Computed values

Compound	Space group	System	Method	Remark	Volume [Å³ per atom]	lab value
SiGe	No. 51	-	PET-OMAD-S (machine-learned potential)	-	21	-
LiI (lithium iodide)	No. 225	-	PET-OMAD-S (machine-learned potential)	-	26	volume 27.00 Å³/atom (diffraction)
Ti3ZrSr4O12	No. 47	+0.5% (010) biaxial strain	GGA-PBEsol	-	12	-
In3GaO6	R3	-2.4% uniaxial strain along [0001]	PET-MAD-S 1.6 (machine-learned potential)	-	12	-
Er2Si2O7	C2/m	-	CHGNet 0.3.0 (machine-learned potential)	-	13	Er2Si2O7 (P21/c): volume 12.69 Å³/atom (diffraction)
pseudobrookite magnesium dititanate	-	-	BLYP	-	12	volume 11.37 Å³/atom (diffraction)
double perovskite BiNaCs2I6	-	-1.5% (111) biaxial strain	GGA-PBE	-	48	-
Ge5Sn	P2/m	-	GGA-PBEsol	-	25	-
KFeSSe	Cc	+1.2% biaxial strain in the (001) plane	GGA-PBE	not the ground state	27	-
AlGa2B3P6	No. 38	-	PBE+D3(BJ)	-	20	-
rock-salt ZrN	Fm-3m	-	GGA-PBEsol	-	12	volume 11.99 Å³/atom (diffraction)
Mg3P2 (magnesium phosphide)	No. 164	+0.5% (0001) biaxial strain	GGA-PBEsol	-	19	unstrained Mg3P2 (Pn-3m): volume 20.75 Å³/atom (diffraction)
L12 MnPt3	-	AFM, alternating (001) planes	GGA-PBE	-	15	MnPt3 (Pm-3m): volume 14.83 Å³/atom (diffraction)
Sn8S7Se	Fmm2	-	rev-vdW-DF2	-	25	-
RbInTi2O6	I-42m	at 4 GPa	PET-OMat-S (machine-learned potential)	-	12	-
Ga3As2Sb	No. 156	-	rSCAN	-	25	-
CsSnF3	Pm-3m	-	GGA-PBE	-	23	CsSnF3 (P21/c): volume 22.72 Å³/atom (296 K, diffraction)
TaPt4S10	C2/m	-2% biaxial strain in the (100) plane	PBE+D3(BJ)	-	18	-
NiCo3Si8	No. 65	+2% (010) biaxial strain	GFN1-xTB (tight binding)	-	14	-
PtTiSi2	No. 31	-	GGA-PBE	-	15	-
VTa3Se10	No. 6	at a pressure of 5 GPa	GGA-PBEsol	-	24	-
Zr2S3Se	P3m1	-	PBE+D3(BJ)	-	22	-
MgSnSeTe	P-6m2	at 1.5 GPa	rev-vdW-DF2	-	34	-
Ti5HfN6	No. 2	+1.2% (100) biaxial strain	GGA-PBE	doubtful: it relaxed to a cell whose proportions differ from the given one's by over 8%	10	-